Computed values

Formula	Symmetry	System	Functional	Remark	Volume per atom [Å³ per atom]	lab value
tetragonal Rb<sub>2</sub>NaFeF<sub>5</sub>	P4/mbm, #127	-	PBE+U	-	19.8	-
rhombohedral NaBiS<sub>2</sub>	R-3m, #166	-	PET-MAD-S 1.6 (machine-learned potential)	-	24.0	-
tetragonal LaCuSbO	P4/nmm, #129	-	PBE	-	20.9	-
tetragonal AlInB<sub>2</sub>Sb<sub>4</sub>	P-4m2, #115	-	PET-OMat-S (machine-learned potential)	-	25.3	-
SnSi4Ge5	I-4	+2% uniaxial strain along [100]	PBEsol	-	22.8	-
trigonal Se	P3<sub>1</sub>21, #152	-	LDA	-	22.9	volume = 27.26 Å³/atom (diffraction)
hexagonal ZnIn<sub>2</sub>SnO<sub>6</sub>	P-6m2, #187	pressurized to 4.5 GPa	PET-OMAD-S (machine-learned potential)	-	12.3	-
rocksalt VH	-	-	PBEsol	-	7.4	-
tetragonal VTaO<sub>4</sub>	P-4m2, #115	-	PBE	-	10.2	-
tetragonal HfNiZn<sub>5</sub>	P4/mmm, #123	-	PBE	-	15.9	-
hexagonal Cs<sub>2</sub>O	P6<sub>3</sub>/mmc, #194	-	r2SCAN	-	30.8	Cs2O (R-3m): volume = 33.10 Å³/atom (diffraction)
gamma′-Fe<sub>4</sub>C	-	-	PBE	-	10.6	-
hexagonal-diamond Ge	P6<sub>3</sub>/mmc, #194	-	PBEsol	-	22.8	Ge (Fd-3m): volume = 22.63 Å³/atom (298 K, diffraction)
hexagonal InGa<sub>2</sub>As<sub>3</sub>	P6<sub>3</sub>mc, #186	-	r2SCAN	-	24.6	-
hexagonal Li<sub>2</sub>AsCl	P-6m2, #187	pressurized to 4 GPa	PET-OMAD-S (machine-learned potential)	-	16.3	-
tetragonal Sr2HfNbO6	P4/mmm	uniaxial strain ∥ [110]: +1.5%	LDA	-	13.2	-
Cs2Fe3CoF10	P-1	-	PBE+U	-	17.2	-
rhombohedral Nb<sub>3</sub>WMo<sub>3</sub>	R3m, #160	+2% isotropic strain within the (0001) plane	PBEsol	-	17.1	-
cubic Ti	Im-3m, #229	-	MS2	-	17.2	volume = 17.68 Å³/atom (298 K, diffraction)
monoclinic ScInYGaN<sub>4</sub>	P2/m, #10	+0.8% axial strain in the [100] direction	PET-MAD-S 1.6 (machine-learned potential)	-	12.3	-
monoclinic HfV<sub>2</sub>TiO<sub>8</sub>	Pm, #6	pressurized to 8 GPa	MACE-MPA-0 (machine-learned potential)	-	10.7	-
HfZrO4	P-4m2	-2% biaxial strain in the (001) plane	RPBE	-	11.4	-
W4S5Se3	Pm	Pm order with 35% unlike pairs	GFN1-xTB (tight binding)	-	17.7	-
monoclinic Mo<sub>2</sub>SSe<sub>2</sub>Te	P2<sub>1</sub>/m, #11	+2.4% isotropic strain within the (001) plane	PBE+D3(BJ)	-	21.3	-
trigonal VSe<sub>2</sub>	P-3m1, #164	pressurized to 3 GPa	LDA	-	17.8	-
trigonal WMo2ReS8	P3m1	ε_biax = +1.2% in the (0001) plane	PBE+D3(BJ)	-	17.5	-
trigonal MgSiNSb	P3m1, #156	+1% axial strain in the [0001] direction	SevenNet-0+D3(BJ) (machine-learned potential)	doubtful: it relaxed to a cell whose proportions differ from the given one's by over 8%	18.7	-
Hf4NbN5	I4/mmm	+4.5% biaxial strain in the (001) plane	PET-OMat-S (machine-learned potential)	-	12.4	-
rhombohedral PbSiGe<sub>2</sub>	R3m, #160	-	PBE	-	27.5	-
rhombohedral NiAgPt<sub>2</sub>	R-3m, #166	-	PBEsol	-	14.3	-
orthorhombic NaSi<sub>2</sub>N<sub>3</sub>	Cmc2<sub>1</sub>, #36	-2.4% axial strain in the [010] direction	PET-OMAD-S (machine-learned potential)	-	10.5	unstrained NaSi2N3 (Cmc21): volume = 10.59 Å³/atom (293 K, diffraction)
InAl3O6	Cm	-	MACE-MPA-0 (machine-learned potential)	-	10.7	-